DFT results

When the (010) surface plane of GaAlS3 [#62] (7.1 Å film) is calculated with PBEsol, the theoretical E_g^dir is 2.702 eV.
When the (11-20) surface plane of In3GaP2Sb2 [#160] (4.3 Å film) is calculated with HSE06, the theoretical E_g^dir is 2.167 eV.
When the (100) surface plane of Rb2HgGeSe4 [#82] (11.6 Å film) is calculated with HSE06, the theoretical E_g^dir is 2.204 eV.
When the (010) surface plane of PbCd2SeTe2 [#8] (6.8 Å film) is calculated with HSE12s, the theoretical E_g^dir is 1.996 eV.
When the (010) surface plane of Ga3AlBAs5 [#8] (7.7 Å film) is calculated with HSE06, the theoretical E_g^dir is 1.531 eV.
We ran HSE06 on the (10-10) surface of GaAl2P3 [P31m] (11.6 Å film) and found that its theoretical E_g^dir is 2.506 eV.
When LuScO3 [Pnma] is calculated with r²SCAN+rVV10, the theoretical E_g^dir is 5.224 eV.
When B-Ta2O5 is calculated with HSEsol, the theoretical E_g^dir is 4.761 eV. As measured, Ta2O5 (Amm2) has a band gap of 4.0 eV (powder, diffuse reflectance).